First-principles data

Within DFT (r2SCAN), Cd12MgGd3 (P-6m2, #187) is found to have a volume per atom of 23 A^3/atom. Within EAM (force field), FePt3 (P4/mmm) is found to have a volume per atom of 14 A^3/atom. Experiment gives FePt3 (Pm-3m) a volume of 14.42 Å³/atom (diffraction). NiCo2RuGe2 (P3m1, #156) was studied in DFT (LDA), where its volume per atom equals 12 A^3/atom. La4SbP2Te (P2/m, #10) was studied in DFT (PBEsol), where its volume per atom equals 30 A^3/atom. Within MACE-MPA-0 (machine-learned potential), Zn5Cu (P4/mmm) is found to have a volume per atom of 14 A^3/atom. UKCsBr6 (F-43m, #216) was studied in DFT (r2SCAN), where its volume per atom equals 38 A^3/atom. Within DFT (PBEsol), NbAs (I41md) (-1.5% uniaxial strain along [110]) is found to have a volume per atom of 17 A^3/atom. Measurements on unstrained NbAs (I41md) find a volume of 17.39 Å³/atom (diffraction). Ti2ZrMoO8 (P422, #89) was studied in CHGNet 0.3.0 (machine-learned potential), where its volume per atom equals 11 A^3/atom. Within DFT (r2SCAN), Si3Ge6C (R3m) (+1% uniaxial strain along [0001]) is found to have a volume per atom of 20 A^3/atom. In3PAs2 (I-4m2, #119) was studied in MN15, where its volume per atom equals 27 A^3/atom. Cu3LaSb2 (P-3m1, #164) was studied in PET-OMat-S (machine-learned potential), where its volume per atom equals 20 A^3/atom. Within DFT (PBEsol), AgKC2N2 (R-3m, #166) (-1% [1-100] uniaxial strain) is found to have a volume per atom of 23 A^3/atom. Experimentally, unstrained AgKC2N2 (P-31c) has a volume of 23.02 Å³/atom (diffraction). Within PET-OMat-S (machine-learned potential), PbW3 (Pm-3n, #223) ((111) in-plane biaxial strain of +1%) is found to have a volume per atom of 18 A^3/atom. Ga6InP4As3 (R3m, #160) was studied in PET-OMat-S (machine-learned potential), where its volume per atom equals 23 A^3/atom. CsRbAg6Te4 (C2/m) (-1.6% uniaxial strain along [001]) was studied in DFT (r2SCAN), where its volume per atom equals 38 A^3/atom. Ti2Se3Te (P-6m2, #187) (+1.2% [0001] uniaxial strain) was studied in r2SCAN+D3(BJ), where its volume per atom equals 24 A^3/atom. Within DFT (PBEsol), RuScSr2O6 (P4/mmm, #123) (P4/mmm ordering, 33% unlike pairs) is found to have a volume per atom of 13 A^3/atom. Within MACE-MPA-0+D3(BJ) (machine-learned potential), C2N2Se (Cmce, #64) (remark: doubtful: it relaxed to a cell whose proportions differ from the given one's by over 8%) is found to have a volume per atom of 22 A^3/atom. When C2N2Se (Pbca) is measured, the volume is 20.38 Å³/atom (diffraction). Sc2S2Se (R-3m, #166) was studied in r2SCAN+D3(BJ), where its volume per atom equals 22 A^3/atom. Within rev-vdW-DF2, SnCu2GeO6 (Pmm2, #25) ((001) in-plane biaxial strain of -0.5%) is found to have a volume per atom of 12 A^3/atom. Within r2SCAN+D3(BJ), POCl3 (Pmn21, #31) (at p = 4.5 GPa) is found to have a volume per atom of 21 A^3/atom. Within MACE-MPA-0 (machine-learned potential), Li2CuCl3 (I4/mmm) is found to have a volume per atom of 17 A^3/atom. Within PET-OMAD-S (machine-learned potential), Cd6PbS3Se4 (R3m, #160) is found to have a volume per atom of 22 A^3/atom. Within DFT (PBEsol), HfNb3O8 (Pmmm, #47) (+1% [100] uniaxial strain) is found to have a volume per atom of 12 A^3/atom.